DFT results

When Pt6Si5 [P21/m, no. 11] is calculated with r2SCAN, Reuss's bound at 300 K, the r2SCAN-calculated K_Reuss at room temperature is 186.6 GPa.
When cubic Y2O3 [Ia-3, no. 206] is calculated with r2SCAN, Reuss's bound at 300 K, the r2SCAN-calculated K_Reuss at room temperature is 144.2 GPa. In experiments on it, the bulk modulus is 146 GPa (powder, equation of state).
We ran r2SCAN+rVV10, Reuss's bound at 300 K on CrCd3Al28Sb32 [P-43m, no. 215] and found that its r2SCAN-calculated K_Reuss at room temperature is 54.0 GPa.
We ran r2SCAN, Reuss's bound at 300 K on CdAl2S4 [Imma, no. 74] and found that its r2SCAN-calculated K_Reuss at room temperature is 32.1 GPa. As measured, CdAl2S4 (tetragonal, I-4) has a bulk modulus of 44.6 GPa.